{"compound": "Sc3In2N5", "space_group": "R-3m", "system": "-0.8% biaxial strain in the (0001) plane", "method": "CHGNet 0.3.0 (machine-learned potential)", "strain-induced change in total energy [meV per atom]": 1.196, "avg. in-plane stress (+ = tension) [GPa]": -2.031}
{"compound": "RhNiAl2", "space_group": "P4/mmm", "system": "-1.2% biaxial strain in the (001) plane", "method": "PBE", "computed band gap [eV]": 0.0}
{"compound": "3C-SiC", "space_group": "F-43m", "system": "+3% uniaxial strain along [110], other dimensions held", "method": "PET-MAD-S 1.6 (machine-learned potential)", "strain-induced change in total energy [meV per atom]": 13.22, "uniaxial stress (+ tensile, − compressive) [GPa]": 13.24}
{"compound": "Ge8SSe7", "space_group": "Cm", "system": "-2.25% uniaxial strain along [010]", "method": "HSE06@PBE", "computed minimum direct energy gap [eV]": 1.381}
{"compound": "HgGaSn2O6", "space_group": "R3", "system": "+1% biaxial strain in the (0001) plane", "method": "PBEsol", "density of states within about 0.2 eV of the Fermi energy [states/eV per atom]": 0.112, "strain-induced change in total energy [meV per atom]": 2.160, "avg. in-plane stress (+ = tension) [GPa]": 2.991}
{"compound": "Fe2CoCu", "space_group": "P2/m", "method": "PBE", "formation energy per atom [eV/atom]": 0.1}
{"compound": "GeSi4C5", "space_group": "I-4m2", "system": "+2.4% biaxial strain in the (001) plane", "method": "GFN1-xTB (tight binding)", "strain-induced change in total energy [meV per atom]": 13.42, "avg. in-plane stress (+ = tension) [GPa]": 7.655}
{"compound": "zinc-blende BP", "space_group": "F-43m", "method": "PBEsol", "volume per atom [Å^3/atom]": 12, "experiment": "volume = 11.68 Å³/atom (diffraction)"}
{"compound": "disilver sulfide (Ag2S)", "space_group": "Cmcm", "system": "started as Cmcm", "method": "PBEsol", "formation energy per atom [eV/atom]": 0.0, "experiment": "Ag2S (P21/c): formation enthalpy = -32 kJ/mol (298 K, thermochemical tables)"}
{"compound": "CoNi2RuSi4", "space_group": "Pm", "system": "at 6 GPa", "method": "PBEsol", "net magnetization [μ_B/atom]": 0.0}
{"compound": "InMn2AlSn2", "space_group": "P4mm", "system": "no spin", "method": "r²SCAN", "density of states within about 0.4 eV of the Fermi energy [states/eV per atom]": 0.955}
{"compound": "AgCuCl2", "space_group": "P3m1", "method": "LDA", "computed minimum direct energy gap [eV]": 0.364}
{"compound": "CdSn3O4", "space_group": "P4mm", "method": "SCAN", "average electron effective mass [m₀]": 0.94}
{"compound": "Sr2RuNbO6", "space_group": "I4/m", "method": "PBE", "density of states within about 0.2 eV of the Fermi energy [states/eV per atom]": 0.335, "spin polarization around the Fermi energy [%]": -76.65, "largest single-site spin moment (m_max) [Bohr magnetons]": 0.722}
{"compound": "marcasite iron ditelluride", "space_group": "Pnnm", "system": "+2% uniaxial strain along [010]", "method": "PBE", "maximum first-shell Te–neighbour separation r_max [Å]": 2.593, "strain averaged over the two transverse directions [%]": -0.276}
{"compound": "barium carbonate (BaCO3)", "space_group": "C2/m", "method": "PBEsol", "volume per atom [Å^3/atom]": 16, "experiment": "BaCO3 (Pnma): volume = 15.22 Å³/atom (diffraction)"}